Simulation summary

With HSE06@PBE, we obtain for HfO₆SnSr₂ (space group No. 12) (at a pressure of 1.5 GPa) a computed min. direct gap of 5.742 eV.
Calculations on O₆Pb₂SnZr (space group No. 8) with HSE06@PBE yield a computed min. direct gap of 3.694 eV.
With LDA, we obtain for Be₄Br₃I₅ (space group No. 1) (at a pressure of 0.5 GPa) a computed min. direct gap of 4.543 eV.
With PBE+U, we obtain for BaO₆PbSnTi (space group No. 82) a computed min. direct gap of 2.884 eV.
With PBE, we obtain for In₂N₅Sc₂Y (space group No. 166) a computed min. direct gap of 1.867 eV.
Calculations on InN₈Sc₆Y (space group No. 6) with LDA (remark: doubtful: the gap is so narrow that the bands may be crossed or inverted) yield a computed min. direct gap of 0.109 eV.
Calculations on cubic perovskite CsCaBr3 (space group Pm-3m) with HSE06 yield a computed min. direct gap of 5.754 eV.
With PBE, we obtain for LuScTa2O8 (space group Cm) (-3% uniaxial strain along [100], other dimensions held) a computed min. direct gap of 3.977 eV.
With HSE06@PBE, we obtain for a sheet of InSe (+3% biaxial strain in its plane) a computed min. direct gap of 2.584 eV.
With HSE06, we obtain for AlAs (space group No. 186) (with the lattice vectors of AlP) a computed min. direct gap of 2.949 eV. When unstrained AlAs (F-43m) is measured, the smallest direct gap is 3.0 eV (300 K).
With GW (G0W0 from PBE), we obtain for 2H-CSi (space group No. 186) (uniaxial strain ∥ [112̄0]: -1.5%, transverse dimensions constant) a computed min. direct gap of 5.054 eV. In the lab, unstrained CSi (cubic, F-43m) shows a smallest direct gap of 6.0 eV (300 K).
With LDA, we obtain for AlBiO3 (space group Pm-3m) (on the lattice of TiBiO3) a computed min. direct gap of 1.768 eV.
With HSE06@PBE, we obtain for InO₆Sr₂Ta (space group No. 225) a computed min. direct gap of 5.953 eV. In the lab, InO6Sr2Ta (P21/c) shows a band gap of 3.84 eV (powder, diffuse reflectance).
With GFN1-xTB (tight binding), we obtain for GeN₄Si₂ (space group No. 6) (uniaxial strain ∥ [100]: +1.5%) a computed min. direct gap of 3.926 eV.
With r2SCANh, we obtain for InN₄ScY₂ (space group No. 47) ([100], [010] shear strain component = +2.25%) a computed min. direct gap of 1.661 eV.
With BLYP, we obtain for CrO₁₂W₃ (space group No. 8) (at a pressure of 5 GPa) a computed min. direct gap of 1.131 eV.